DFT results

Compound & Space group & Case & lab value & Functional & Result \\
\hline
Na$_2$ZnTiO$_4$ & Pc, No. 7 & - & - & r2SCAN & net spin moment 0.00 Bohr magnetons per atom \\
CsIr4Ge3 & P4/mmm & - & - & r2SCAN & formation energy -0.18 eV atom⁻¹ \\
Sm$_2$ReBC & Pnma, No. 62 & (1 0 1) facet & - & r2SCAN & specific surface energy 1.45 J/m^2 \\
Ag$_2$BiCuAl$_4$O$_{12}$ & Immm, No. 71 & - & - & r2SCAN & net spin moment 0.00 Bohr magnetons per atom \\
LiBiSe$_2$ & Fd$\bar{3}$m, No. 227 & - & - & G0W0 with spin-orbit coupling & computed energy gap 1.55 eV \\
Ag$_2$CdSiTe$_2$Se$_2$ & C2, No. 5 & (1 0 0) facet & - & the study of adsorption in HSE06+D4 (starting from r2SCAN+rVV10's structures) & energy of adsorption of hydrogen from D4-corrected HSE06 0.98 eV \\
Fe$_2$Ga$_5$Si & Pnnm, No. 58 & - & - & r2SCAN & net spin moment 0.12 Bohr magnetons per atom \\
Pb$_3$Zr$_2$TiO$_9$ & P3m1, No. 156 & - & - & r2SCAN+rVV10 & CB to CB+1 separation ΔE at the CBM k-point 0.00 eV; minimum splitting between the top two valence bands near the VBM 0.42 eV; m$_h$* along the lightest direction 0.72 m0; effective hole mass m$_h$* along the direction of largest mass 0.88 m0; depth of the highest opposite-spin valence state below the valence band maximum 0.00 eV; VB1–VB2 splitting at the VBM 0.72 eV \\
GaCrV$_3$MoO$_9$ & P321, No. 150 & - & - & HSE06 & computed energy gap 2.12 eV \\
BaSc$_3$Ru$_2$Ge & I4/mmm, No. 139 & - & - & r2SCAN & density 5.69 g/cm3; energy relative to competing phases 258 meV/atom; cohesive energy E$_c$ 4.80 eV atom⁻¹; DOS at E$_F$ 0.50 per eV per atom \\
Ge$_{15}$OsO$_{32}$ & C2, No. 5 & - & - & r2SCANh & computed energy gap including spin-orbit interaction 1.62 eV; density 6.78 g/cm3; energy relative to competing phases 49 meV/atom \\
CuCrO4 & P-1 & - & - & r2SCAN+U+rVV10 & G 23 GPa; E 58 GPa \\
Ti$_2$Ag$_2$C & R$\bar{3}$m, No. 166 & - & - & r2SCAN & density 7.25 g/cm3; energy relative to competing phases 28 meV/atom; cohesive energy E$_c$ 4.98 eV atom⁻¹; DOS at E$_F$ 0.39 per eV per atom \\
K$_4$Mg$_3$ZnP$_4$ & P$\bar{4}$2m, No. 111 & - & - & HSE06 & cell volume per atom 24.4 A^3/atom \\
La$_2$Mo$_3$O$_{12}$ & C2/c, No. 15 & - & band gap = 3.6 eV (crystalline La2Mo3O12 with isolated MoO4 tetrahedra, powder, diffuse reflectance) & r2SCAN+U & computed minimum direct band gap 4.07 eV \\
RaCu$_4$Se$_3$ & Cmcm, No. 63 & - & - & r2SCAN & cell volume per atom 20.7 A^3/atom \\
V3(BO3)2 & Pnnm & - & - & r2SCAN+U & net spin moment 0.00 Bohr magnetons per atom \\
BaIrAl & P4/nmm & - & - & r2SCAN+rVV10 & net spin moment 0.00 Bohr magnetons per atom \\
Fe$_2$Pd$_2$PtAl & P2/m, No. 10 & - & - & r2SCAN & density 10.88 g/cm3; energy relative to competing phases 87 meV/atom; cohesive energy E$_c$ 4.92 eV atom⁻¹; DOS at E$_F$ 0.41 per eV per atom \\
Na$_4$P$_2$Se$_6$ & C2/m, No. 12 & - & - & HSE06 & computed energy gap 2.73 eV \\
SnSiO$_3$ & P2$_1$/c, No. 14 & - & - & HSE06 & cell volume per atom 16.1 A^3/atom \\
Ga$_2$Al$_4$O$_9$ & P3c1, No. 158 & Vac$_{O}$[0] & - & r2SCAN & change in total supercell magnetisation on introducing a vacancy 0.00 μB \\
K4Hg2PoSe & Amm2 & - & - & r2SCAN+rVV10 & density 4.81 g/cm3; energy relative to competing phases 171 meV/atom; cohesive energy E$_c$ 2.01 eV atom⁻¹ \\
ZnGe$_2$O$_5$ & Cmcm, No. 63 & - & - & HSE06 & computed minimum direct band gap 3.82 eV; density 5.67 g/cm3; energy relative to competing phases 105 meV/atom \\